First-principles data

With GGA-PBEsol, we obtain for IrPtCo6Si4 (Pm, #6) a density of states within about 0.4 eV of the Fermi energy of 0.843 states/eV per atom, a DOS spin polarization near EF of -12.69 %, a highest spin magnetic moment among all atomic sites of 0.646 Bohr magnetons and a ΔE_mix vs. Pmc21 IrCo3Si2 and Pmc21 PtCo3Si2 of 2.360 meV per atom.
Calculations on substitutional Fe on the Co site (Fe(Co)) in RbCoF3 (P4/mmm, #123) (1/6 substitution) with r²SCAN yield a DOS spin polarization near EF of -4.70 %, a total spin moment per cell of 1.332 Bohr magnetons and a highest spin magnetic moment among all atomic sites of 3.888 Bohr magnetons.
With MACE-MPA-0 (machine-learned potential), we obtain for Mn3Cr7FeSi5 (R3m, #160) (remark: doubtful: the cell and its end members may not have kept one structure) a ΔE_mix vs. Pm-3m Mn3Fe8Si5 and Pm-3m Mn3Cr8Si5 of -14.62 meV per atom.
Calculations on Ca3SiO4Br2 (P-1, #2) with MACE-MPA-0 (machine-learned potential) yield a compression modulus of 37 GPa.
Calculations on Li2ClBr (P-4m2, #115) with HSE yield a calculated widest DOS gap near the Fermi level EF of 6.484 eV and a calculated HOMO-LUMO gap of 6.484 eV.
Calculations on substitutional P on the Te site (P(Te)) in Sr2OTe (P4/nmm, #129) (1/8 substitution) with GGA-PBEsol yield a calculated widest DOS gap near the Fermi level EF of 1.456 eV and a calculated HOMO-LUMO gap of 0.000 eV.
With M06-SX, we obtain for Ru substituting for V in α-Cu3V2O8 (P-1) (1 in 4) (remark: doubtful) a calculated widest DOS gap near the Fermi level EF of 2.006 eV, a calculated HOMO-LUMO gap of 2.006 eV, a total spin moment per cell of 1 Bohr magnetons and a highest spin magnetic moment among all atomic sites of 0.788 Bohr magnetons. In the lab, undoped Cu3V2O8 (P-1) shows a band gap of 2.18 eV (powder, diffuse reflectance).
With r²SCAN, we obtain for the (010) surface plane of RhNi3Si2 (Pmc21, #26) (film thickness 13.8 Å) a specific surface energy of 2.26 J/m².
With HSE, we obtain for the (100) surface plane of CsSnSe3 (P-1, #2) (film thickness 5.9 Å) a calculated energy gap of 2.47 eV.
With WC, we obtain for In5Al3P7Sb (Pm, #6) a calculated widest DOS gap near the Fermi level EF of 0.610 eV and a calculated HOMO-LUMO gap of 0.610 eV.
With PBEsol+DMFT, we obtain for a neutral N monovacancy (v(N)) (next to 2 S) in VS2N3Cl2 (P-1, #2) (32-atom host supercell) a largest paramagnetic-state d-shell local moment at long times of 0.789 Bohr magnetons and a maximum instantaneous local moment of a d shell of 1.724 Bohr magnetons.
Calculations on the (110) surface plane of Ni4CuAl3 (P4/mmm, #123) (film thickness 10.2 Å) with GGA-PBEsol yield a specific surface energy of 1.86 J/m².